When Au3Cu5Sb8 in P-3m1 (-2% biaxial strain in the (0001) plane) is calculated with DFT (r2SCAN), the a-axis lattice constant is 4.193 angstrom, the c-axis lattice parameter is 21.53 angstrom, the mass density is 9.534 g/cm³, the average nearest-neighbor distance ⟨dNN⟩ is 2.687 angstrom, the shortest Au–X distance (X in the first shell) is 2.739 angstrom and the maximum distance from Au to its first-shell neighbors is 2.860 angstrom.

When Cr₅Sr₆O₁₅ in No. 5 is calculated with PBE+U, the a-axis lattice constant is 10.22 angstrom, the lattice parameter b is 9.814 angstrom, the c-axis lattice parameter is 7.082 angstrom and the lattice angle β of the conventional cell is 93.60 deg.

When Al2Au in I4/mcm (at 9 GPa) is calculated with DFT (PBEsol), the a-axis lattice constant is 6.066 angstrom, the c-axis lattice parameter is 5.232 angstrom, the mass density is 8.657 g/cm³, the average nearest-neighbor distance ⟨dNN⟩ is 2.581 angstrom and the mean Au-site bond distance (CN = 10) is 2.648 angstrom. In experiments on Al2Au (C1, Fm-3m) at ambient pressure, the density is 7.5 g/cm³.

We ran DFT (PBE) on magnesium germanium nitride in No. 156 and found that its a-axis lattice constant is 3.243 angstrom, its c-axis lattice parameter is 5.406 angstrom, its mass density is 4.213 g/cm³ and its average nearest-neighbor distance ⟨dNN⟩ is 1.892 angstrom. In the lab, MgGeN2 (Pna21) shows a density of 4.41 g/cm³ (X-ray density, X-ray powder diffraction).

We ran rev-vdW-DF2 on AlB₃N₂P₂ in No. 187 and found that its a-axis lattice constant is 3.064 angstrom, its c-axis lattice parameter is 13.24 angstrom, its mass density is 2.304 g/cm³ and its average nearest-neighbor distance ⟨dNN⟩ is 1.770 angstrom.

When TiCrCN in No. 160 is calculated with DFT (PBE), the a-axis lattice constant is 3.004 angstrom, the c-axis lattice parameter is 14.33 angstrom, the mass density is 5.598 g/cm³ and the average nearest-neighbor distance ⟨dNN⟩ is 2.072 angstrom.

When Ru₂LaGe₂ in No. 139 (-1% biaxial strain in the (110) plane) is calculated with DFT (PBEsol), the a-axis lattice constant is 4.262 angstrom, the c-axis lattice parameter is 9.952 angstrom, the mass density is 8.934 g/cm³, the average nearest-neighbor distance ⟨dNN⟩ is 2.594 angstrom, the shortest La–X distance (X in the first shell) is 3.272 angstrom and the maximum distance from La to its first-shell neighbors is 3.644 angstrom. In the lab, unstrained Ru2LaGe2 (I4/mmm) shows a = 4.314, c = 10.129 Å (polycrystal, X-ray diffraction).

We ran DFT (r2SCAN) on Zr5C2N3 in R-3m and found that its a-axis lattice constant is 3.282 angstrom, its c-axis lattice parameter is 40.17 angstrom, its mass density is 6.941 g/cm³ and its average nearest-neighbor distance ⟨dNN⟩ is 2.305 angstrom.

When PbLa₃N in No. 221 (at 1 GPa) is calculated with DFT (PBE), the a-axis lattice constant is 5.117 angstrom, the mass density is 7.905 g/cm³, the average nearest-neighbor distance ⟨dNN⟩ is 2.771 angstrom and the mean Pb-site bond distance (CN = 12) is 3.618 angstrom.

When ZrGe₂SiS₈ in No. 44 (at 4 GPa) is calculated with DFT (r2SCAN), the a-axis lattice constant is 8.016 angstrom, the lattice parameter b is 8.047 angstrom, the c-axis lattice parameter is 7.105 angstrom, the mass density is 3.776 g/cm³, the average nearest-neighbor distance ⟨dNN⟩ is 2.327 angstrom and the mean S-site bond distance (CN = 3) is 2.396 angstrom.

We ran DFT (r2SCAN) on BiMnNa in No. 129 (+0.75% biaxial strain in the (110) plane) and found that its a-axis lattice constant is 4.544 angstrom, its c-axis lattice parameter is 7.688 angstrom, its mass density is 6.002 g/cm³, its average nearest-neighbor distance ⟨dNN⟩ is 3.012 angstrom, its shortest Na–X distance (X in the first shell) is 3.312 angstrom and its (110) out-of-plane strain is -0.487 %. When unstrained BiMnNa (P4/nmm) is measured, a = 4.527, c = 7.672 Å (powder, 16 K, neutron diffraction).

When Ga₂NAs in No. 156 is calculated with DFT (PBEsol), the a-axis lattice constant is 3.570 angstrom, the c-axis lattice parameter is 6.025 angstrom, the mass density is 5.701 g/cm³ and the average nearest-neighbor distance ⟨dNN⟩ is 2.090 angstrom.

When Zn₂Mg₃O₅ in No. 139 is calculated with DFT (PBE), the a-axis lattice constant is 3.029 angstrom, the c-axis lattice parameter is 21.43 angstrom, the mass density is 4.791 g/cm³, the average nearest-neighbor distance ⟨dNN⟩ is 2.126 angstrom, the shortest Zn–X distance (X in the first shell) is 2.142 angstrom and the maximum distance from Zn to its first-shell neighbors is 2.173 angstrom.

When SnSi₃C₂Ge₂ in No. 6 (at 10 GPa) is calculated with DFT (r2SCAN), the a-axis lattice constant is 4.792 angstrom, the lattice parameter b is 3.050 angstrom, the c-axis lattice parameter is 7.911 angstrom, the mass density is 5.346 g/cm³, the average nearest-neighbor distance ⟨dNN⟩ is 2.035 angstrom and the shortest C–X distance (X in the first shell) is 1.830 angstrom.

We ran DFT (PBEsol) on AlSc₂N₃ in No. 164 (+1% uniaxial strain along [1-100]) and found that its a-axis lattice constant is 3.099 angstrom, its c-axis lattice parameter is 7.474 angstrom, its mass density is 4.272 g/cm³, its average nearest-neighbor distance ⟨dNN⟩ is 2.152 angstrom, its shortest Sc–X distance (X in the first shell) is 2.205 angstrom and its maximum distance from Sc to its first-shell neighbors is 2.221 angstrom.

We ran DFT (PBEsol) on Ru2NiAl in Fm-3m and found that its a-axis lattice constant is 5.862 angstrom, its mass density is 9.492 g/cm³, its average nearest-neighbor distance ⟨dNN⟩ is 2.538 angstrom, its shortest Ni–X distance (X in the first shell) is 2.538 angstrom and its maximum distance from Ni to its first-shell neighbors is 2.538 angstrom.